Calculated properties

PBEsol run on As₂Bi₂Hf₃Zr in No. 156 finished: C33 = 175.1 GPa, C44 = 106.1 GPa, Poisson's ratio (Hill) = 0.282, speed of sound (longitudinal, polycrystalline) = 4.114 km s⁻¹, polycrystalline shear wave velocity = 2.267 km s⁻¹, θD^el = 268.5 K
PBEsol run on V in Pm-3n, (001) surface, 8.9 Å film finished: calculated bandgap = 0.00 eV [measured: bulk V (Im-3m): band gap = 0 eV (a metal, no gap)]
LDA run on two-layer pseudowollastonite (CaO₃Si), lutetium-on-calcium substitution (LuCa) (site 2 of 2), 1 of 6 replaced (remark: doubtful: it includes the strain energy of another functional's geometry) finished: substitution energy E_sub = 1.73 eV
LDA run on Ni6In2SnSb in P-6m2, (11-20) surface, 8.3 Å film (remark: doubtful: it includes the strain energy of another functional's geometry) finished: surface energy = 1.40 J m-2
PBEsol run on Ca2Ir4CuGe3 in C222, Si substituting for Ge (4-fold site), 1 in 9 finished: substitution energy E_sub = -0.56 eV
r2SCAN run on CoNi₂Si₁₀Ti₂ in No. 166, neutral missing nickel atom (VNi), supercell size: 45 atoms finished: DOS within ~0.4 eV of EF = 0.297 states/eV per atom
HSE06 run on MgSe₃TeZn₃ in No. 160 finished: calculated minimum direct band gap = 1.631 eV
r2SCAN run on Rb5NaO2Te in P4/mmm finished: unit cell dimension a = 5.566 angstrom, lattice parameter c = 10.37 angstrom